Computed values

crystal; space group; case; theory; result; measured
ordered W₀.₅Mo₀.₅O₃; No. 103; -0.75% (001) biaxial strain; r²SCAN; "energy relative to the unstrained cell 1.125 meV/atom; mean in-plane stress, positive in tension -1.444 GPa"; -
PtCoNiSi₆; No. 107; P = 6 GPa; GGA-PBEsol; volume 13 Å³ per atom; -
ordered Sc₀.₅In₀.₅N; No. 227; -; MACE-MPA-0+D3(BJ) (machine-learned potential); volume 12 Å³ per atom; -
B3PSb2; P3m1; -1% biaxial strain in the (0001) plane; SevenNet-0 (machine-learned potential); volume 16 Å³ per atom; -
TiNbSi4; Amm2; -; GGA-PBE; energy of formation -0.5 eV per atom; -
ordered Si₀.₅Sn₀.₅; No. 225; -; GGA-PBE; "lattice constant a 5.653 Å; density 5.397 g/cm³; mean distance to the nearest neighbour 2.827 Å; shortest distance from Si to its first shell of neighbours 2.827 Å; longest distance from Si to its first shell of neighbours 2.827 Å"; -
nickel monogermanide; No. 216; -; LDA (VWN); "density of states within about 0.2 eV of the Fermi level 0.523 states/eV per atom; mean Fermi velocity 7.829 10⁵ m/s"; -
cubic perovskite potassium niobium oxide; -; +2.4% uniaxial strain parallel to [111]; PET-MAD-S 1.6 (machine-learned potential); "energy relative to the unstrained cell 4.923 meV/atom; uniaxial stress, positive in tension 5.149 GPa"; -
TaNb₂C₃; No. 71; +0.5% (001) biaxial strain; GGA-PBEsol; volume 11 Å³ per atom; -
ordered Ta₀.₂₅Nb₀.₇₅As₀.₅P₀.₅; No. 25; -3.6% (001) biaxial strain; GGA-PBEsol; volume 16 Å³ per atom; -
ordered Ba₀.₅Sr₀.₅Zr₀.₅Ti₀.₅O₃; No. 47; -2.4% uniaxial strain parallel to [010]; CHGNet 0.3.0 (machine-learned potential); volume 14 Å³ per atom; -
AlBN₂; No. 38; P = 3 GPa; rev-vdW-DF2; "lattice constant b 2.781 Å; lattice constant c 15.09 Å; density 2.971 g/cm³; mean distance to the nearest neighbour 1.573 Å; shortest distance from N to its first shell of neighbours 1.429 Å; longest distance from N to its first shell of neighbours 1.702 Å"; -
indium(II) sulfide; No. 194; -; GGA-PBEsol; energy of formation -0.4 eV per atom; InS (Pnnm): formation enthalpy -133.9 kJ/mol (298 K)
cubic germanium(II) sulfide; No. 225; P = 5 GPa; r²SCAN; "lattice constant a 5.275 Å; density 4.738 g/cm³; mean distance to the nearest neighbour 2.637 Å; shortest distance from S to its first shell of neighbours 2.637 Å; longest distance from S to its first shell of neighbours 2.637 Å; change in volume -6.210 %"; GeS (amorphous) at ambient pressure: density 3.31 g/cm³
LaYAl₂O₆; No. 155; -1% (101̄0) biaxial strain; GGA-PBEsol; mean in-plane stress, positive in tension -4.228 GPa; -
Li4CTe6O; P-62m; -; MACE-MPA-0 (machine-learned potential); volume 24 Å³ per atom; -
InB₇N₈; No. 38; -; LDA; theoretical band gap 0.3 eV; -
1T-titanium(IV) telluride; No. 164; -; optB88-vdW; volume 28 Å³ per atom; volume 26.76 Å³/atom (diffraction)
GeBi2Sb2Te7; P3m1; -2.4% biaxial strain in the (0001) plane; optB88-vdW; "hole mass (harmonic mean over directions) 0.119 m_e; energy relative to the unstrained cell 8.246 meV/atom; mean in-plane stress, positive in tension -1.638 GPa"; -
GdMnO3; Pnma; -; PBE+U; largest spin moment on one atom 6.830 μB; -
MoCrS₄; No. 187; +1.2% (0001) biaxial strain; r2SCAN+rVV10; "energy relative to the unstrained cell 4.203 meV/atom; mean in-plane stress, positive in tension 3.208 GPa"; -
ZnSn₃O₄; No. 99; -; HSE06@PBE; theoretical smallest direct gap 2.301 eV; -
Zr₅C₂O₃; No. 166; cell parameters taken from Zr₅C₂N₃; LAK; density of states within about 0.2 eV of the Fermi level 0.390 states/eV per atom; -
ordered Sn₀.₇₅Si₀.₇₅Ge₀.₅C; No. 8; +1% (001) biaxial strain; GGA-PBEsol; "longest distance from Ge to its first shell of neighbours 2.606 Å; strain normal to the (001) plane -0.767 %"; -